Computed values

DFT (PBEsol) predicts that the AlFeF₅(100) surface [Immm] (3.6 Å thick layer) has a largest single-site spin moment (m_max) of 3.498 Bohr magnetons.
DFT (PBEsol) gives the low-temperature Sn₂Ni₃(100) surface (3.5 Å thick layer) a workfunction of 4.33 eV.
r2SCAN meta-GGA predicts that the (10-10) surface of Ta2ZrN3 [P-62m] (4.6 Å film) has a surface energy of 3.20 J/m².
DFT-LDA gives the dimolybdenum nitride(101̄1) surface [R3̄m] (4.9 Å thick layer) an average nearest-neighbor distance of 2.040 Å, a slab thickness between the outermost nuclei of 3.070 Å and a shortest interatomic distance d_min of 2.015 Å.
DFT (PBEsol) gives the (10-10) surface of Nb2AlC MAX phase [P63/mmc] (13.5 Å film) (remark: doubtful: it includes the strain energy of another functional's geometry) a surface energy of 3.12 J/m².
SevenNet-0+D3(BJ) (machine-learned potential) predicts that the HfCaO₂F₂(112̄0) surface [R3m] (5.6 Å thick layer) has a surface energy of 0.91 J/m².
DFT-LDA gives BeGePAs [R3m] a mean density of states in a window of roughly ±0.2 eV centred on EF of 0.093 states/eV per atom.
r2SCAN meta-GGA gives Hf2CN [P-3m1] a mean density of states in a window of roughly ±0.2 eV centred on EF of 0.263 states/eV per atom and a Fermi-surface average of vF of 5.975 10⁵ m/s.
PET-OMAD-S (machine-learned potential) predicts that the (11-20) surface of In2PSb [R3m] (6.7 Å film) has a surface energy of 0.49 J/m².
DFT (PBE) predicts that N_O (next to 1 Ga and 3 Mg) in MgGaAlO₄ [R3m] (6.25% N substitution) has an a-axis lattice constant of 3.174 Å, a unit-cell parameter c of 25.86 Å, a ⟨dNN⟩ (dopant site, 4-fold coordination) of 2.010 Å and an atomic volume change ΔΩ/Ω0 of 1.029 %.
DFT (PBE) predicts that galena (PbS) [Fm-3m] has an a-axis lattice constant of 6.009 Å. Measurements on it find a = 5.936 Å (galena).
PBE+D3(BJ) predicts that 3R-molybdenum disulphide has a V/N of 17.2 Å³ per atom. Experiment gives MoS2 (R3m) a volume of 17.73 Å³/atom (diffraction).
DFT (PBE) gives the NiPdSi₂(100) surface [P2₁] (9.0 Å thick layer) a workfunction of 4.88 eV.
DFT (PBEsol) gives the (001) surface of RuNiSi2 [P21] (13.7 Å film) an average nearest-neighbor distance of 2.358 Å, a slab thickness between the outermost nuclei of 12.11 Å and a shortest interatomic distance d_min of 2.327 Å.
DFT (PBE) predicts that the (110) surface of zinc-blende ZnSe [F-43m] (18.3 Å film) has an IP of 5.68 eV. Experimentally, it has an ionisation energy of 6.82 eV ((110) face, photothreshold).
DFT-LDA gives V_Au[0] (next to 3 Ag, 6 Au and 2 In) in InAgAu₃ [P3m1] (supercell size: 30 atoms) an average outward relaxation of the first-neighbor shell around the defect of -0.142 Å and a displacement d_max of the most displaced host atom of 0.523 Å.